Calculated properties

[LDA] beta-tellurium(IV) oxide (space group Pbca, No. 61), +1.6% [001] uniaxial strain: calculated smallest direct gap = 2.251 eV [experiment: unstrained TeO2 (Pbca): optical gap = 3.7 eV (optical absorption)]
[HSE06] rhombohedral Pb5SnZnSe7 (space group R3m, No. 160): calculated smallest direct gap = 0.885 eV
[HSE06] HgMg3S3Te (space group R3m): calculated smallest direct gap = 0.955 eV
[LDA] cubic Kr (krypton) (space group Fm-3m, No. 225), under an applied pressure of 1.5 GPa: calculated smallest direct gap = 6.986 eV [experiment: Kr (solid, Fm-3m) at ambient pressure: band gap = 11.6 eV (single crystal)]
[HSE03] tetragonal Ba2Ca2PBiS (space group I4mm, No. 107): calculated smallest direct gap = 0.811 eV
[HSE06] tetragonal Na2HCl (space group P4/mmm, No. 123): calculated smallest direct gap = 4.949 eV, median energy of the optical transitions = 8.902 eV
[r2SCAN] monoclinic ZnSb2SeSCl2 (space group Cm, No. 8), in the HgSb2SeSCl2 lattice: calculated smallest direct gap = 1.029 eV
[PBEsol] BaSr2Lu2O6 (space group I4/mmm): calculated smallest direct gap = 2.545 eV
[LDA] C3Si (space group Pmma), +1.5% biaxial strain in the (001) plane: calculated smallest direct gap = 0.614 eV
[HSE06] monoclinic LuMgF5 (space group C2/c, No. 15): calculated smallest direct gap = 9.370 eV
[HISS] monoclinic Nb2Re2S7Te (space group Pm, No. 6): calculated smallest direct gap = 1.683 eV, hole mass (harmonic mean over directions) = 2.883 m_e
[PBEsol] ScAlCl6, 2D sheet, in-plane strain: +3%, biaxial: calculated smallest direct gap = 3.780 eV
[HSE06] SrGeP2O8 (space group C2/m), -1.2% biaxial strain in the (001) plane: calculated smallest direct gap = 6.771 eV, median energy of the optical transitions = 14.65 eV
[rMGGAC] rhombohedral RbBrCl2 (space group R-3m, No. 166), +2% (0001) biaxial strain: calculated smallest direct gap = 3.414 eV
[HSE06] titanite-type CaGe2O5 (space group C2/c, No. 15), +3.6% shear deformation between [100] and [010]: calculated smallest direct gap = 4.649 eV, energy relative to the unstrained cell = 2.824 meV/atom, shear stress = 2.205 GPa
[M08-SO] Rb2PtBrCl2I (space group Amm2): calculated smallest direct gap = 5.067 eV
[PBEsol] orthorhombic La4PtO8 (space group Cmmm, No. 65), under an applied pressure of 6 GPa: calculated smallest direct gap = 1.973 eV
[HSE06] trigonal In3GaS4 (space group P3m1, No. 156), in the In3GaSe4 lattice: calculated smallest direct gap = 1.132 eV
[PBE0] NaYbSe2 (space group P63/mmc) (remark: 4f levels left out): calculated smallest direct gap = 4.171 eV
[HSE06] monoclinic PbBi2Te2Se2 (space group P2/m, No. 10), +3% [100] uniaxial strain: calculated smallest direct gap = 0.842 eV
[mBJ] cubic Ag4TeO4S (space group P213, No. 198), under an applied pressure of 20 GPa: calculated smallest direct gap = 2.132 eV
[GW (G₀W₀@r²SCAN)] W2Mo2SeTe7 (space group P3m1), +1% uniaxial strain along [1-100]: calculated smallest direct gap = 0.808 eV
[HSE06] monoclinic Mg2HgSe2Te (space group Cm, No. 8): calculated smallest direct gap = 1.927 eV
[N12-SX] PbFI, 2D sheet, uniaxially strained in-plane by +1%, normal to a shortest lattice vector: calculated smallest direct gap = 3.665 eV, energy relative to the unstrained cell = 0.165 meV/atom, uniaxial stress, positive in tension = 0.460 N/m